DFT (r2SCAN) run on Ni3Zr8IrN8Se8 (space group R-3m) finished: calculated band gap Eg = 0.00 eV
PET-OMat corrected by r2SCAN, by classical dynamics run on Na22Sb7S31 (space group P2) finished: Arrhenius activation energy of sodium diffusivity with 2% of sodium sites unoccupied from MD simulations using a DFT-corrected machine-learning potential = 0.16 eV, log10 of the Na tracer diffusion coefficient (or its upper bound) at 600 K with 2% Na vacancies, from MD with a DFT-corrected potential = -5.02 cm²/s, log₁₀ of the 600 K Na ionic conductivity σ (Na vacancy fraction 2%, may be an upper limit) = -0.03 log₁₀ of S/cm
DFT (r2SCAN) run on beta-PbF2 finished: atomic volume = 17.3 A^3/atom; vs experimental value: volume 18.02 Å³/atom (diffraction)
hybrid DFT (HSE06) run on Ba2SrO3 (space group Pnma) finished: calculated minimum vertical gap between the valence and conduction bands = 3.65 eV, calculated electronic band gap Eg with SOC included = 3.61 eV, crystal density = 5.74 g/cc, energy above the convex hull of competing phases = 20 meV/atom
DFT-PBEsol run on Ni2IrPt2 (space group R-3m), compare: mixture finished: Eg (PBEsol) = 0.00 eV
DFT (r2SCAN) run on VOs (space group Pm-3m) finished: max. atomic moment = 0.82 μB, Js = 0.31 T, absolute spin polarisation at the Fermi level = 65 %, energy of the lowest non-ferromagnetic order relative to the ferromagnetic state = 41 meV per magnetic atom
DFT (r2SCAN) run on Ta3Cr2Si3B (space group P63/mcm), dilute Cu solute finished: enthalpy of solution of Cu = 0.46 eV, solution energy of Cu at the solubility limit = 0.53 eV, ΔV per Cu atom = 1.0 Å^3, heat of solution at saturation minus that from the element = 0.07 eV
DFT (r2SCAN) run on Sc3TiAs4 (space group R-3m) (remark: the magnetic order is undecided) finished: magnetic moment per atom = 0.00 μB per atom
r2SCAN, against HSE06's band edges run on Tl3PbAl7S13 (space group R3c), P_S center finished: dopant acceptor ionisation energy from the valence-band edge = 1.03 eV, depth of the defect's deepest level from the nearer band edge = 1.03 eV
the study of a defect in DD-RSH-CAM (with r2SCAN+rVV10's lattice and size correction) run on Li2Mg5In2O9 (space group C2/m), H_i center finished: DD-RSH-CAM formation energy of H_i⁺ at the VBM referenced to H2 gas = -3.05 eV
r2SCAN+rVV10 run on SrSn2Bi (space group Cmcm), neutral Bi vacancy, Bi-rich finished: formation energy E_f = 0.38 eV
DFT (r2SCAN) run on Cu2IrO3 (space group C2/m) finished: atomic volume = 11.8 A^3/atom
r2SCAN+U run on CuMnCrO4 (space group Imma) finished: magnetic moment per atom = 0.86 μB per atom
DFT (r2SCAN) run on NiAg4O (space group I4/mmm) finished: crystal density = 9.39 g/cc, energy above the convex hull of competing phases = 173 meV/atom, atomisation energy per atom = 3.38 eV atom⁻¹, N(EF) = 0.25 per eV per atom
r2SCAN+rVV10 run on Tl2YScTe4 (space group R-3m) finished: shear modulus G = 23 GPa, Young's modulus (Y) = 57 GPa
hybrid DFT (HSE06) run on La3Y5Mg4Te4Se12 (space group Pm) finished: calculated minimum vertical gap between the valence and conduction bands = 2.76 eV, crystal density = 4.59 g/cc, energy above the convex hull of competing phases = 55 meV/atom
DFT (r2SCAN) run on Mn4Co4Ni4GeSi3 (space group Cmmm), Va_Co⁰ center, Co-rich growth conditions finished: formation energy E_f = 0.69 eV
DFT (r2SCAN) run on NaGdAg6V8O8F32 (space group P1) finished: calculated band gap Eg = 0.00 eV
r2SCAN+rVV10, against HSE06's band edges run on GaAl4Sb5 (space group Cmc21), H_i center finished: donor ionization energy = 1.07 eV, acceptor ionization energy ΔEA from the valence band edge = 0.37 eV, depth of the defect's deepest level from the nearer band edge = 0.37 eV, formation energy of interstitial H⁺ with the Fermi level at the valence band maximum = 1.57 eV
DFT (r2SCAN) run on Ni3In2Ge (space group P6/mmm) finished: shear modulus G = 52 GPa, Young's modulus (Y) = 138 GPa
DFT (r2SCAN) run on B4O3N2 (space group P31m), (10-10) surface finished: surface energy per unit area = 1.56 J m⁻²
DFT (r2SCAN) run on ScZr2S (space group P42/n) finished: shear modulus G = 60 GPa, Young's modulus (Y) = 153 GPa
PET-MAD, on structures that it relaxed and DFT didn't run on Nb7Ir22Zn7 (space group C2/m), (001) surface (remark: on (001), nearest to Zn) finished: Ea(H2(g) dissociative adsorption, MLIP//MLIP) = 0.86 eV, transition-state energy for H2 dissociation (MLIP energies and geometries) = 0.86 eV
DFT (r2SCAN) run on inverse spinel MgFe2O4 (space group P4122), element: O finished: O vacancy formation energy E_vac at the surface = 3.42 eV